Simulation summary

1. spinel Sn₃N₄ in #227, at 9 gigapascals: r²SCAN unit-cell parameter a 8.916 Å, ρ_calc 7.724 g/cc, ⟨dNN⟩ 2.089 Å, shortest center-to-vertex distance in the N coordination polyhedron 2.063 Å, longest center-to-vertex distance in the N coordination polyhedron 2.155 Å, volume change -4.239 % [experiment: Sn3N4 (Fd-3m) at ambient pressure: a = 9.037 Å (powder, neutron diffraction); Sn3N4 (γ, spinel, Fd-3m) at ambient pressure: density 7.42 g/cm³]